formula  space group  system  method  remark  result  lab value
CsSnBiBr6  P-31c  -  PBEsol  -  E − E(P312 ordering) -0.145 meV per atom; directionally averaged hole effective mass (harmonic mean) 5.326 m₀  -
RbNaCu4Cl4I2  Pm  -  HSE06  -  density 3.816 g/cm^3; avg. NN distance rNN 2.521 Å; a-axis lattice constant 7.341 Å; cell parameter along the b axis 5.407 Å; lattice parameter c 8.877 Å; cell angle beta (conventional cell) 110.6 degrees  -
monoclinic CoCuAl4  C2/m, No. 12  -  MACE-MPA-0 (machine-learned potential)  -  lowest optical phonon frequency at Γ (imaginary shown as negative) 98.59 cm-1  -
trigonal ordered Al0.5Ga0.5N  P3m1, No. 156  uniaxial strain ε = +2.4% along [0001]  AM05  -  computed energy band gap 2.62 eV  -
Fe9Al8In4  P1  +2.25% biaxial strain in the (100) plane  SevenNet-l3i5 (machine-learned potential)  -  V/N 15.3 Å³ per atom  -
tetragonal ScMn2Ge4  I4/mmm, No. 139  -  r2SCAN  -  density of states N(E) averaged over approximately EF ± 0.2 eV 0.481 states/eV per atom; spin polarization near EF -24.86 %; maximum local spin moment 3.620 μ_B  -
trigonal Mn2GeBr6  P-31m, No. 162  -  TASK  doubtful  effective mass of electrons 3.59 m₀  -
cubic ZnCu3O4  Pm-3n, No. 223  -  SevenNet-l3i5 (machine-learned potential)  -  lowest optical phonon frequency at Γ (imaginary shown as negative) -276.6 cm-1  -
tetragonal AgHg2GaTe4  I-42m, No. 121  (001) in-plane biaxial strain of -2.25%  PET-OMat-S (machine-learned potential)  -  strain energy Es 4.294 meV per atom; direction-averaged in-plane stress σip (positive for tension) -0.913 GPa  -
rhombohedral CaSbO3  R-3, No. 148  -  PBEsol+D3(BJ)  doubtful  directionally averaged hole effective mass (harmonic mean) 1.320 m₀  -
NaCrSe2  P-3m1  -  r2SCAN  -  V/N 20.8 Å³ per atom  NaCrSe2 (R-3m): volume = 20.50 Å³/atom (300 K, diffraction)
monoclinic C8H2Cl4O4  C2/m, No. 12  -  HSE06+D3  doubtful  effective mass of electrons 2.06 m₀  -
In4Pd6SnPb  C2/m  -0.5% biaxial strain in the (100) plane  r2SCAN  -  a-axis lattice constant 14.03 Å; cell parameter along the b axis 4.623 Å; lattice parameter c 8.136 Å; density 10.89 g/cm^3; avg. NN distance rNN 2.789 Å; distance from palladium to the closest atom in its first coordination shell 2.740 Å  -
tetragonal ZrTiMoCo  P4mm, No. 99  -  LDA  doubtful: it includes the strain energy of another functional's geometry  heat of formation -0.20 eV per atom  -
monoclinic ordered YAgSe0.75S0.25Te  Pm, No. 6  -  r2SCAN+D3(BJ)-ATM  -  V/N 26.5 Å³ per atom  -
tetragonal Ag6CdGa  P4/mmm, No. 123  -  PET-MAD-S 1.6 (machine-learned potential)  -  lowest optical phonon frequency at Γ (imaginary shown as negative) 71.38 cm-1  -
SbAlAs2  P3m1  -  MACE-MPA-0 (machine-learned potential)  doubtful: the cell is unstable against strain in DFT  Hill-averaged shear modulus GH 14.25 GPa; Hill-averaged Young's modulus 37.38 GPa; c11 81.75 GPa; c12 38.14 GPa; c13 14.18 GPa; c33 36.60 GPa  -
orthorhombic ordered In1.5Al0.5NP  Pmm2, No. 25  -  PBEsol  -  heat of formation -0.14 eV per atom  -
hexagonal HgO  P63mc, No. 186  -  CAM-B3LYP  doubtful  computed minimum vertical band gap 1.437 eV  -
tetragonal Fe5B2Si  I4/mcm, No. 140  -  MS-B86bl  -  density of states N(E) averaged over approximately EF ± 0.4 eV 0.639 states/eV per atom; spin polarization near EF -34.08 %; maximum local spin moment 2.277 μ_B  -
V2MoCoIr2Si3  Amm2  -  r2SCAN-L  -  computed energy band gap 0.00 eV  -
trigonal Fe2Ni  P-3m1, No. 164  -  PBEsol  -  magnetic moment per atom 1.97 μ_B/atom  -
cubic CmS2  Fm-3m, No. 225  -  r2SCAN  -  V/N 23.5 Å³ per atom  -
rhombohedral NaAlS2  R3m, No. 160  in the AgAlS2 lattice  r2SCAN  -  onset of the high-absorption region (α ≥ 10/μm) 4.386 eV; R at 589 nm 16.14 %; refractive index at 589 nm 2.343; k (589 nm) 0.000; refractive index at 193 nm 2.899; k (193 nm) 1.480  -